Simulation summary

α-molybdenum(IV) telluride; r2SCAN+rVV10; E_f: -0.31 eV/atom; vs observed: MoTe2 (P21/m): formation enthalpy = -84 kJ/mol (powder, 298.15 K, quoted from O'Hare and Hope)
Cs2OsO4 (Pnma); DFT (r2SCAN); E_f: -1.54 eV/atom
ThRuSi3 (I4mm); DFT (r2SCAN); E_f: -0.74 eV/atom
ZrTe4Se (Cmcm); r2SCAN+D4; E_f: -0.64 eV/atom
Re2AlB (rhenium aluminum boride) (#63); DFT (r2SCAN); E_f: -0.29 eV/atom
BaCO3 (Pmmn); DFT (r2SCAN); E_f: -2.40 eV/atom; vs observed: BaCO3 (witherite, Pnma): formation enthalpy = -291.3 kcal/mol (single crystal, 298 K)
SrBi2Sb (P4/mmm); DFT (PBEsol); E_f: -0.49 eV/atom
BaIr2P2 (barium iridium phosphide) (#139); DFT (r2SCAN); E_f: -0.98 eV/atom
CaB2C2 (#140); DFT (r2SCAN); E_f: -0.43 eV/atom
intermetallic La2Hg2Cd12Zn3 (#12); DFT (r2SCAN); E_f: -0.22 eV/atom
Na5TiN3 (P-62m); DFT (r2SCAN); E_f: -0.15 eV/atom
La3Y2C (lanthanum yttrium carbide) (#194); DFT (PBEsol); E_f: -0.14 eV/atom
intermetallic CuZn5 (#65); DFT (r2SCAN); E_f: -0.01 eV/atom
CaC2-type barium dioxide; DFT (r2SCAN); E_f: -2.09 eV/atom; vs observed: formation enthalpy = -628 kJ/mol
TlPb2Ta3O10 (thallium lead tantalum oxide) (#123); hybrid DFT (HSE06); E_f: -2.29 eV/atom
aluminum orthotantalate (#65); DFT (r2SCAN); E_f: -3.15 eV/atom
orthorhombic silver(I) sulfate (#70); DFT (r2SCAN); E_f: -0.99 eV/atom; vs observed: formation enthalpy = -716 kJ/mol, or -1.06 eV/atom (298.15 K, evaluated thermochemical table)
LiAu2P (I41/amd); r2SCAN+rVV10; E_f: -0.39 eV/atom
Na2Nb2Si3O12 (#198); DFT (r2SCAN); E_f: -2.82 eV/atom
LiScH (lithium scandium hydride) (#129); DFT (r2SCAN); E_f: -0.31 eV/atom
sodium hydride (#225); rev-vdW-DF2; E_f: -0.26 eV/atom; vs observed: formation enthalpy = -13.6 kcal/mol, or -0.295 eV/atom (298 K)
Sr3Bi2O3Te3 (#160); r2SCAN+rVV10; E_f: -1.75 eV/atom
Cu2ZnGeS4 (Pc); r2SCAN+rVV10; E_f: -0.56 eV/atom
Tl2ZnBr4 (thallium zinc bromide) (#4); DFT (r2SCAN); E_f: -1.03 eV/atom